Calculated properties

With DFT-PBE, we obtain for ordered Ba0.5Ca0.5TiO3 (P4mm) (biaxially strained by +2% in the (001) plane, cell otherwise fixed) a theoretical smallest direct gap of 2.093 eV. Calculations on a freestanding sheet of S2W with HSE06@PBE yield a theoretical smallest direct gap of 2.493 eV. Calculations on Cs2HgS2 (Pbam) (+2.4% (010) biaxial strain) with HSE06@PBE yield a theoretical smallest direct gap of 3.360 eV. Calculations on Ge8Se3Te5 (Cm) (-1.5% biaxial strain in the (001) plane) with HSE06@PBE yield a theoretical smallest direct gap of 0.721 eV. With DFT-PBEsol, we obtain for ordered In0.75Al0.25P (P3m1) a theoretical smallest direct gap of 1.043 eV. In the lab, In0.75Al0.25P (alloy, P63mc) shows a band gap of 2.05 eV (nanostructure, 300 K, cathodoluminescence). Calculations on BaS3Zr (P6_3/mmc) with DFT-r2SCAN yield a theoretical smallest direct gap of 0.279 eV. In experiments on BaS3Zr (distorted perovskite, Pnma), the band gap is 1.7 eV (powder, photoluminescence and diffuse reflectance). With DFT-r2SCAN, we obtain for O4SiZr (P4/nbm) a theoretical smallest direct gap of 3.906 eV. With DFT-PBEsol, we obtain for ClO8Pb2Se2V (P2_1) (at a pressure of 4 GPa) a theoretical smallest direct gap of 1.146 eV. Calculations on ordered GaTe0.25Se0.5S0.25 (P3m1) with HSEsol yield a theoretical smallest direct gap of 1.292 eV. Calculations on 3C-CSi with PBE0@PBE yield a theoretical smallest direct gap of 6.381 eV. As measured, it has a smallest direct gap of 6.0 eV (cubic, 300 K). Calculations on a freestanding sheet of ordered MoS0.5Se1.5 with HSEsol yield a theoretical smallest direct gap of 2.141 eV. With HSEsol, we obtain for ordered Ba0.5Sr0.5O (R-3m) (-3% (0001) biaxial strain) a theoretical smallest direct gap of 3.842 eV. Calculations on α-Ga2O3 (R-3c) (at 6 GPa) with GW (G0W0@PBE) yield a theoretical smallest direct gap of 4.708 eV. Experiment gives Ga2O3 (α (corundum), R-3c) at ambient pressure a smallest direct gap of 5.3 eV. With HSE06+D3(BJ), we obtain for a sheet of AsSbSTe2 (+0.8% biaxial strain in its plane) a theoretical smallest direct gap of 1.481 eV. Calculations on C40 Si2W (+1.5% (10-10) biaxial strain) with PW91 (remark: doubtful: the gap is so narrow that the bands may be crossed or inverted) yield a theoretical smallest direct gap of 0.617 eV. Calculations on Fe6Se5Te (R3) with DFT-PBE (remark: doubtful: the gap is so narrow that the bands may be crossed or inverted) yield a theoretical smallest direct gap of 0.207 eV.